| crystal | space group | case | functional | remark | result | measured |
|---|---|---|---|---|---|---|
| dissociation of adsorbed CH₃CH(CH₃)OH into adsorbed CH₃C(CH₃)OH and H on Ru(0001) at an EtCp precoverage of 1.9 nm⁻² | - | surface cell area 1.59 nm² | optB88-vdW//rev-vdW-DF2 | the same calculation in rev-vdW-DF2 missed its lab check on clean surfaces' barriers; any barrier to entering the layer is left out | apparent activation barrier, referenced to the gas-phase reactant 0.22 eV | - |
| amorphous InGaZnO₄ (a-InGaZnO₄) | - | Zn atom (bonded to 3 O; to 4 O without the defect; 1.76 Å from the defect) at an O vacancy (charge 0; the missing O was bonded to 1 In and 3 Zn; nearest metals Zn at 1.6 Å, Zn at 1.8 Å, In at 1.9 Å, Zn at 2.5 Å and Ga at 3.3 Å) | LAK on r2SCAN geometries | such values missed their lab check; a learned potential made the glass | C_Q(⁶⁷Zn) 22.0 MHz | - |
| amorphous SiO₂ film surface with an areal OH density of 4.1/nm² | - | reaction O-H* + SiPh(OMe)3 → O-SiPh(OMe)2* + MeOH (SiPh(OMe)3 = trimethoxy(phenyl)silane), 1.45 nm² surface unit cell, gas-phase pressure of 10 Pa | transition-state theory on optB88-vdW//r2SCAN+rVV10 | r2SCAN+rVV10 missed its lab check on sticking probabilities; one patch of a glass that a learned potential made; the slab has a lower form | Arrhenius activation energy for reaction from the adsorbed state (250 °C) 1.30 eV; log10 k_fwd (k_fwd in s⁻¹, adsorbed reactant) at 250 °C -1.7; log10 of the backward rate constant (s⁻¹) at 250 °C -1.4; base-10 logarithm of the reactive sticking coefficient, 250 °C -5.7 | - |
| isolated TiO₂(110) slab of 2 cation planes built from the α-PbO₂-like Pbcn phase | - | Miller indices referred to a 4.5 × 5.5 × 4.9 Å cell, clean surface | HSE06 on r2SCAN+rVV10 geometries | this method missed its lab check; the k-mesh can miss a band edge | average bulk-referenced IP of the two surfaces 7.93 eV | - |
| a-InZnO (In:Zn = 1:2) | - | Zn atom (neighbours O at 1.93, 1.99 and 2.02 Å; nearest metal In at 2.80 Å; 1.91 Å from the defect) at an O vacancy (charge +1; the missing O was bonded to 4 Zn; nearest metals Zn at 1.9 Å, Zn at 1.9 Å, Zn at 2.0 Å, Zn at 2.4 Å and Zn at 3.4 Å) | HSE06 on r2SCAN geometries | a learned potential made the glass; it may ionize in a larger cell; this form is never the stable one in HSE06 | atomic s spin population ρs in the PAW sphere 0.026 electrons; np↑ − np↓ within the atomic PAW sphere 0.024 electrons; d-projected spin population within the atomic PAW sphere 0.005 electrons | - |
| CH3CHI adsorbed on Mo(110) precovered with 2.3 acac per nm² | - | 1.75 nm² cell, acac: acetylacetonate | r2SCAN+rVV10//rev-vdW-DF2 | the same calculation in rev-vdW-DF2 missed its lab check on clean surfaces; an adsorbed state may be short-lived | energy of formation from CH₄(g), HI(g) and H₂(g) 1.27 eV | - |
| wurtzite ZnO | P63mc | vacancy of O next to a vacancy of O, charge +1, spin 1/2, about C1 symmetry, nucleus: Zn with 3 O at 1.95 to 1.97 Å, 5.58 Å from the atom with the most spin | HSE06 | this charge is never the stable one | zinc-67 nuclear quadrupole coupling constant (NQCC) 22.9 MHz; asymmetry parameter η 0.19; site spin magnetisation (Voronoi-cell integration) 0.035 electrons; s contribution to the site's PAW-sphere spin magnetisation 0.008 electrons; Np↑ − Np↓ in the atom's PAW sphere 0.008 electrons | - |
| surface reaction CH₂NH(a) → CH₂(a) + NH(a) over Si-terminated IrSi(011) (axes b < a < c) | - | - | harmonic transition-state theory on r2SCAN+rVV10//rev-vdW-DF2 | the same calculation in rev-vdW-DF2 missed its lab check on barriers | log10(k1/s⁻¹), forward step, T = 200 °C -2.9; log10(k1/s⁻¹), forward step, T = 300 °C 0.0; log10(k1/s⁻¹), forward step, T = 400 °C 2.1; common logarithm of the rate constant of the back reaction in s⁻¹ per site, at 300 °C and unit coverages 2.0; reactive sticking coefficient at 300 °C (log10) -1.4 | - |
| hydroxyl-covered monoclinic HfO₂(1̄11) with OH densities of 2.3 nm⁻² (terminal) and 2.3 nm⁻² (bridging) | - | Cl atom (in Cl3Hf; bonded to Hf) of the adsorbed product of the step O-H* + HfCl4 → O-HfCl3* + HCl, adsorption density 0.76 nm⁻² | r2SCAN+rVV10 | the product may have lower forms | internuclear distance of the chlorine-hafnium bond 2.35 Å; z − z(top heavy atom of the adsorbate-free surface) 2.6 Å | - |
| Pd_3 cluster on 1L-WSe₂ | - | lowest-energy non-flat-lying structure | r2SCAN+rVV10 | - | minimum intra-cluster Pd-Pd bond length 2.50 Å; shortest distance to a surface Se atom 2.44 Å; qB(cluster) 0.00 e; Hirshfeld-partitioned net spin moment on the supported cluster 1.6 μ_B; cluster–support adhesion energy, E_adh (gas-phase cluster fixed in the adsorbed geometry as reference, positive for binding) 2.40 eV | - |
| layer of adsorbed C5H5 on the Hf/N-terminated HfN(100) slab | - | surface cell area 1.03 nm² | optB88-vdW//rev-vdW-DF2 | not checked against measurements; the program warned about an electronic state | adsorbate formation energy averaged over the layer, 2.9 nm⁻², with chemical potentials set by CH₄(g) and H₂(g) 4.10 eV; adsorbate formation energy averaged over the layer, 3.9 nm⁻², with chemical potentials set by CH₄(g) and H₂(g) 4.26 eV | - |
| orthorhombic TaBr₅ | Pnma, #62 | - | rev-vdW-DF2 | - | volume 31.6 Å^3/atom | TaBr5 (C2/m): volume 31.43 Å³/atom (293 K, diffraction) |
| Te-substituted Si₃Ge (P-4m2, 4.17% of the Si sublattice, dopant concentration 1.5×10²¹ cm⁻³) | - | ordered alloy, periodic array of neutral dopants, site beside 2 Si and 2 Ge, at the undoped r2SCAN lattice, site symmetry mm2, no spin-orbit coupling | LAK on r2SCAN geometries | the same calculation in HSE06 missed its lab check; another form is close in energy, and other methods may prefer it | calculated shift in bandgap energy from the undoped to the doped crystal (host-like band edges) 0.010 eV | - |
| gaseous IrH(CO)⁺ | - | doublet, cation of: carbonylhydridoiridium | ωB97X-D3(BJ) | - | Hirshfeld partial charge on iridium 0.69 e; Hirshfeld partial charge on hydrogen 0.07 e; net Hirshfeld charge on coordinated CO 0.24 e; spin population (Hirshfeld) of the iridium atom 0.99; spin population (Hirshfeld) of the hydrogen atom 0.00; Hirshfeld spin population of the CO ligand 0.01 | - |
| Si(100)-(2×1):Cl with one Cl per dimer atom | - | etch step (*Si)2(*SiCl)SnCl + Cl2(g) → (*Si)(*SiCl)SnCl2 + *SiCl (Cl2 breaking the Sn-Si back bond; Sn in place of the reacting Si atom), 1.18 nm² surface cell | HSE06-D3(BJ)//r2SCAN+rVV10 | r2SCAN+rVV10 missed its lab check on barriers; a higher saddle may lie on the way; a lower path may exist | E(TS) − E(adsorbed reactants) 0.71 eV; ΔE‡ measured from the separated reactants 0.51 eV; energy barrier for the reverse reaction 1.96 eV; effective barrier (largest energy rise from an earlier to a later state along the pathway) 0.76 eV | - |